compound; symmetry; case; functional; remark; electron affinity [eV]; measured
As2 Ca1 Ga2; R-3m; (11-20) slab, slab thickness = 4.0 Å; DFT-PBEsol; -; 3.07; -
S1 Se1 W1; Cm; two-dimensional (2D) nanosheet, 2L; rev-vdW-DF2; doubtful; 3.88; -
CaCrO4 (calcium chromate(VI)); I4_1/amd; (110) slab, slab thickness = 5.2 Å; r2SCAN+rVV10; doubtful; 4.81; -
β-trigermanium tetranitride; -; (0001) slab, slab thickness = 7.7 Å; DFT-PBE; -; 5.03; -
gallium(III) antimonide-I; -; (110) slab, slab thickness = 4.4 Å; DFT (LDA); -; 4.20; electron affinity = 4.06 eV (single crystal, (110) face, photoelectric threshold minus gap)
S1 Te2 Zn3; P3m1; (11-20) slab, slab thickness = 6.2 Å; HSE06@PBE; -; 3.45; -
2H-SiC; P63mc; (10-10) surface, 5.4 Å film, hydrogen-capped; DFT-PBE; -; 1.63; -
zinc-blende InSb; F-43m; (110) surface, 13.8 Å film; rSCAN; -; 4.03; electron affinity = 4.59 eV (single crystal, (110) face, photoelectric threshold minus gap)
Bi2Se3 (dibismuth triselenide); Pnma; (100) slab, slab thickness = 11.7 Å; DFT-PBEsol; -; 4.36; -
NaLaOSe; R3m; (11-20) surface, 16.0 Å film; DFT-PBE; -; 2.26; -
rocksalt lithium chloride; -; (110) slab, slab thickness = 12.6 Å; DFT (LDA); -; 1.75; -
AsN (arsenic mononitride); Cmc2_1; two-dimensional (2D) nanosheet, 3L; DFT (LDA); -; 3.71; -
rock-salt SnSe; Fm-3m; (001) surface, 12.1 Å film; DFT-PBEsol; -; 3.79; SnSe (orthorhombic (GeS-type, Pnma)): electron affinity = 4.03 eV ((100) face, photoemission plus optical absorption)
diamond-cubic Ge; Fd-3m; (110) surface, 8.0 Å film, hydrogen-capped; DFT-PBE; -; 3.69; -
ordered Si0.5Ge0.5; R3m; (11-20) slab, H-terminated 13.9 Å slab; DFT-PBE; -; 3.67; -
ilmenite-type lithium metaniobate; R-3; (10-11) slab, slab thickness = 8.7 Å; DFT-PBE; -; 3.67; LiNbO3 (R3c): electron affinity = 1.5 eV
SnGeSb2Te5; Cm; (010) surface, 6.1 Å film; DFT-HSE06; -; 3.76; -
SbAs (antimony arsenide); R3m; (11-20) slab, slab thickness = 6.1 Å; DFT-PBEsol; -; 4.50; -
ordered As2Se0.5S2.5; -; two-dimensional (2D) nanosheet; DFT (LDA); -; 3.69; -
ordered SrHf0.5Ti0.5O3; I4/m; (100) slab, slab thickness = 8.5 Å; DFT-PBE; -; 3.08; -
ordered PbSe0.5Te0.5; R-3m; (11-20) slab, slab thickness = 4.5 Å; DFT-PBEsol; -; 3.51; -
zincblende mercury(II) selenide; -; (110) slab, slab thickness = 20.0 Å; LAK; -; 5.31; -
alpha-cristobalite SiO2; P41212; (001) surface, 8.8 Å film; PW91; -; 3.92; SiO2 (amorphous): electron affinity = 0.9 eV (298 K)
ZnBi; Pbca; (001) surface, 8.3 Å film; r2SCAN+D3(BJ); -; 3.96; -